Computed values

Within DFT-PBEsol, MnMoP2 (P-6m2) (at 3 GPa) is found to have a cell volume per atom of 13 Å3/atom.

Within DFT-PBE, Sn5Ge5Si2 (Cm) is found to have a cell volume per atom of 28 Å3/atom.

wurtzite GaAs (P63mc) (-1% biaxial strain in the (10-10) plane) was studied in DFT-PBE, where its cell volume per atom equals 24 Å3/atom. Experimentally, unstrained GaAs (F-43m) has a volume of 22.59 Å³/atom (diffraction).

Within DFT-PBE, Fe3Co2Pd5 (C2/m) is found to have a cell volume per atom of 14 Å3/atom.

Within EAM (force field), FePt3Ni2 (Pmmm) (+1% biaxial strain in the (001) plane) is found to have a cell volume per atom of 13 Å3/atom.

ScInO3 (R3c) (-4.5% biaxial strain in the (0001) plane) was studied in DFT (LDA), where its cell volume per atom equals 11 Å3/atom.

Within GFN1-xTB (tight binding), AlB3N4 (Imm2) (remark: doubtful: it relaxed to a cell whose proportions differ from the given one's by over 8%) is found to have a cell volume per atom of 12 Å3/atom.

Within PET-MAD-S 1.6 (machine-learned potential), WMo3N4 (P2/m) (+2% uniaxial strain along [010]) is found to have a cell volume per atom of 10 Å3/atom.

Within DFT-PBE, InGa2ScN4 (P3m1) is found to have a cell volume per atom of 14 Å3/atom.

WRhCo2 (P4/mmm) was studied in PET-OMat-S (machine-learned potential), where its cell volume per atom equals 13 Å3/atom.

BaFe2S4 (I4/m) (-1% uniaxial strain along [001]) was studied in DFT (LDA), where its cell volume per atom equals 19 Å3/atom.

Within AM05, TiMoCN (R3m) is found to have a cell volume per atom of 10 Å3/atom.

Within MACE-MPA-0 (machine-learned potential), B1 CsI is found to have a cell volume per atom of 58 Å3/atom. In experiments on CsI (Pm-3m), the volume is 47.62 Å³/atom (diffraction).

Ga2AlP3 (P3m1) was studied in DFT-PBE, where its cell volume per atom equals 21 Å3/atom.

zinc-blende SiGe (F-43m) (at 4 GPa) was studied in PET-OMat-S (machine-learned potential), where its cell volume per atom equals 21 Å3/atom.

ordered Si0.5Ge0.125Sn0.375 (Cm) (-1.5% biaxial strain in the (001) plane) was studied in DFT-PBEsol, where its cell volume per atom equals 25 Å3/atom.

GaAlO3 (Pmn21) (+0.5% biaxial strain in the (001) plane) was studied in DFT-PBEsol, where its cell volume per atom equals 14 Å3/atom.

rock-salt HfN was studied in DFT-r2SCAN, where its cell volume per atom equals 12 Å3/atom. In the lab, it shows a volume of 11.53 Å³/atom (diffraction).

Within PBE+D3(BJ), CuGaSSe (P3m1) is found to have a cell volume per atom of 21 Å3/atom.

ZrV (Cmmm) was studied in MACE-MPA-0 (machine-learned potential) (remark: not the ground state), where its cell volume per atom equals 18 Å3/atom.

Within DFT-r2SCAN, rutile (TiO2) (-2.4% uniaxial strain along [001]) is found to have a cell volume per atom of 10 Å3/atom. In experiments on unstrained TiO2 (P42/mnm), the volume is 10.41 Å³/atom (diffraction).

S (P3121) was studied in PET-OMAD-S+D3(BJ) (machine-learned potential) (remark: doubtful: it relaxed to a cell whose proportions differ from the given one's by over 8%), where its cell volume per atom equals 20 Å3/atom. As measured, S (Fddd) has a volume of 26.15 Å³/atom (293 K, diffraction).

Within DFT-PBE, GaAlNSb (Pmm2) is found to have a cell volume per atom of 19 Å3/atom.

Mn3PtCu2Al6 (P2/m) (at 4.5 GPa) was studied in PET-OMat-S (machine-learned potential), where its cell volume per atom equals 13 Å3/atom.

Within DFT-PBE, InLiO (P4/mmm) is found to have a cell volume per atom of 14 Å3/atom.

Within DFT-PBEsol, Hf2WVO8 (Cmmm) (+1% biaxial strain in the (100) plane) is found to have a cell volume per atom of 12 Å3/atom.

Within DFT-r2SCAN, Cu4Ag2GaSn (Amm2) (+1% biaxial strain in the (010) plane) is found to have a cell volume per atom of 15 Å3/atom.

Within DFT-PBEsol, TaNb3As2P2 (Cm) (-2% biaxial strain in the (001) plane) is found to have a cell volume per atom of 16 Å3/atom.

BaB2S4 (Cc) (+1.2% biaxial strain in the (100) plane) was studied in PBEsol+D3, where its cell volume per atom equals 20 Å3/atom. As measured, unstrained BaB2S4 (Cc) has a volume of 20.99 Å³/atom (diffraction).

Within DFT-PBE, Sr2BiAsO6 (I4/m) is found to have a cell volume per atom of 14 Å3/atom.

Within DFT-PBEsol, Cu2NiSnS4 (Fmm2) is found to have a cell volume per atom of 18 Å3/atom.

LuYOsAg (F-43m) was studied in DFT-PBE, where its cell volume per atom equals 21 Å3/atom.